DFT results

Task: estimate the r2SCAN meta-GGA result for Ba2GaSi3 [Pmm2, No. 25].
Answer: density 4.589 g/cm³, mean distance to the nearest neighbour 2.747 Å, lattice constant a 4.211 Å, lattice constant b 5.137 Å, lattice constant c 7.170 Å and mean distance from the Ba site to its 12 nearest neighbours 3.523 Å

Q: What does r2SCAN meta-GGA give for AsLaO3 [R3m, No. 160]?
A: The density is 4.311 g/cm³, the mean distance to the nearest neighbour is 1.898 Å, the lattice constant a is 6.460 Å, the lattice constant c is 8.369 Å and the mean distance from the La site to its 6 nearest neighbours is 2.449 Å.

Task: estimate the DFT (PBEsol) result for Ga3P3Se2Te4 [P-1, No. 2].
Answer: density 5.974 g/cm³, mean distance to the nearest neighbour 2.731 Å, lattice constant a 6.857 Å, lattice constant b 6.906 Å, lattice constant c 6.954 Å and mean distance from the P site to its 6 nearest neighbours 2.779 Å

Q: What does r2SCAN meta-GGA give for AsBiLi6 [P-6m2, No. 187]?
A: The density is 3.680 g/cm³, the mean distance to the nearest neighbour is 2.609 Å, the lattice constant a is 4.569 Å, the lattice constant c is 8.125 Å and the mean distance from the Bi site to its 11 nearest neighbours is 2.864 Å.

Q: What does HSE06 hybrid DFT give for CsAu3Se2 [P-3m1]?
A: The density is 7.092 g/cm³, the mean distance to the nearest neighbour is 2.692 Å, the lattice constant a is 6.431 Å, the lattice constant c is 5.763 Å and the mean distance from the Se site to its 3 nearest neighbours is 2.444 Å.
In the lab, it shows a = 6.281 Å (single crystal, single-crystal diffraction).

Task: estimate the r2SCAN meta-GGA result for Al4Rh [R-3m, No. 166].
Answer: density 4.586 g/cm³, mean distance to the nearest neighbour 2.626 Å, lattice constant a 2.896 Å, lattice constant c 31.53 Å and mean distance from the Rh site to its 12 nearest neighbours 2.715 Å

Q: What does r2SCAN meta-GGA give for Al6Hf2Zn3Zr [C2/m, No. 12]?
A: The density is 6.776 g/cm³, the mean distance to the nearest neighbour is 2.841 Å, the lattice constant a is 9.849 Å, the lattice constant b is 5.737 Å, the lattice constant c is 6.993 Å and the β of the conventional cell is 90.69 °.

Task: estimate the r2SCAN meta-GGA result for GaHfInZr [P4mm, No. 99].
Answer: density 9.444 g/cm³, mean distance to the nearest neighbour 2.938 Å, lattice constant a 3.065 Å, lattice constant c 8.500 Å and mean distance from the Hf site to its 12 nearest neighbours 3.038 Å

Q: What does r2SCAN meta-GGA give for C3Ge2Si [P3m1, No. 156]?
A: The density is 5.093 g/cm³, the mean distance to the nearest neighbour is 1.926 Å, the lattice constant a is 3.180 Å, the lattice constant c is 7.794 Å and the mean distance from the C site to its 4 nearest neighbours is 1.948 Å.

Task: estimate the DFT (PBEsol) result for MoRhNi [P63/mmc].
Answer: density 10.84 g/cm³, mean distance to the nearest neighbour 2.478 Å, lattice constant a 4.176 Å, lattice constant c 5.224 Å and mean distance from the Mo site to its 11 nearest neighbours 2.628 Å

Q: What does r2SCAN meta-GGA give for Ta3NbCr8 [P-4m2]?
A: The density is 10.64 g/cm³, the mean distance to the nearest neighbour is 2.574 Å, the lattice constant a is 4.875 Å, the lattice constant c is 6.908 Å, the mean distance from Ta to its 16 nearest neighbours is 2.891 Å and the mean distance from Nb to its 16 nearest neighbours is 2.894 Å.

Q: What does r2SCAN meta-GGA give for HfO3Zn [R3c, No. 161]?
A: The density is 8.399 g/cm³, the mean distance to the nearest neighbour is 2.002 Å, the lattice constant a is 5.283 Å, the lattice constant c is 14.33 Å and the mean distance from the Zn site to its 6 nearest neighbours is 2.187 Å.

Task: estimate the r2SCAN meta-GGA result for CdMgSe2 [P-4m2, No. 115].
Answer: density 4.441 g/cm³, mean distance to the nearest neighbour 2.605 Å, lattice constant a 4.277 Å, lattice constant c 12.04 Å and mean distance from the Se site to its 4 nearest neighbours 2.616 Å

Q: What does r2SCAN meta-GGA give for HgZn5S4Se2 [P3m1]?
A: The density is 5.215 g/cm³, the mean distance to the nearest neighbour is 2.364 Å, the lattice constant a is 3.927 Å, the lattice constant c is 19.41 Å and the mean distance from the Hg site to its 4 nearest neighbours is 2.549 Å.

Q: What does HSE06 hybrid DFT give for LaSe2 [C2/m, No. 12]?
A: The density is 5.557 g/cm³, the mean distance to the nearest neighbour is 2.808 Å, the lattice constant a is 8.415 Å, the lattice constant b is 5.374 Å, the lattice constant c is 7.952 Å and the β of the conventional cell is 99.33 °.

Task: estimate the r2SCAN meta-GGA result for TiW2Ga [P4/mmm].
Answer: density 12.99 g/cm³, mean distance to the nearest neighbour 2.688 Å, lattice constant a 3.801 Å, lattice constant c 4.294 Å and mean distance from the W site to its 12 nearest neighbours 2.808 Å

Task: estimate the r2SCAN meta-GGA result for NaSe [Immm, No. 71].
Answer: density 3.412 g/cm³, mean distance to the nearest neighbour 2.800 Å, lattice constant a 4.304 Å, lattice constant b 5.464 Å, lattice constant c 8.442 Å and mean distance from the Na site to its 11 nearest neighbours 3.244 Å
Experimentally, NaSe (Li2O2 type, P63/mmc) has a density of 3.35 g/cm³.

Task: estimate the r2SCAN meta-GGA result for TiRhAl [P63/mmc].
Answer: density 6.720 g/cm³, mean distance to the nearest neighbour 2.567 Å, lattice constant a 4.408 Å, lattice constant c 5.221 Å and mean distance from the Rh site to its 11 nearest neighbours 2.729 Å

Task: estimate the r2SCAN meta-GGA result for Cu2TiAs2 [P-3m1].
Answer: density 6.763 g/cm³, mean distance to the nearest neighbour 2.440 Å, lattice constant a 3.835 Å, lattice constant c 6.261 Å and mean distance from the Ti site to its 6 nearest neighbours 2.648 Å

Q: What does HSE06 hybrid DFT give for KSrSb [P4/nmm]?
A: The density is 3.098 g/cm³, the mean distance to the nearest neighbour is 3.370 Å, the lattice constant a is 5.630 Å, the lattice constant c is 8.403 Å and the mean distance from the Sr site to its 4 nearest neighbours is 3.313 Å.

Task: estimate the r2SCAN meta-GGA result for fluorite-type NiSi2 ([110] axis strained uniaxially by +2%).
Answer: density 4.855 g/cm³, mean distance to the nearest neighbour 2.329 Å, shortest distance from Si to its first shell of neighbours 2.329 Å, longest distance from Si to its first shell of neighbours 2.345 Å and mean transverse strain -0.688 %
When unstrained NiSi2 (C1 (CaF2 type), Fm-3m) is measured, the density is 4.84 g/cm³.

Task: estimate the r2SCAN meta-GGA result for Pd9Ta2V [P-3m1, No. 164].
Answer: density 12.56 g/cm³, mean distance to the nearest neighbour 2.755 Å, lattice constant a 5.556 Å, lattice constant c 6.777 Å, mean distance from V to its 12 nearest neighbours 2.787 Å and mean distance from Ta to its 12 nearest neighbours 2.768 Å

Task: estimate the r2SCAN meta-GGA result for Ag2Rb2S4Th [C2/m, No. 12].
Answer: density 5.181 g/cm³, mean distance to the nearest neighbour 2.783 Å, lattice constant a 15.24 Å, lattice constant b 4.209 Å, lattice constant c 7.938 Å and β of the conventional cell 110.0 °

Q: What does r2SCAN meta-GGA give for CuN2Sb [I-42d, No. 122]?
A: The density is 6.642 g/cm³, the mean distance to the nearest neighbour is 2.043 Å, the lattice constant a is 4.749 Å, the lattice constant c is 9.458 Å and the mean distance from the Sb site to its 4 nearest neighbours is 2.033 Å.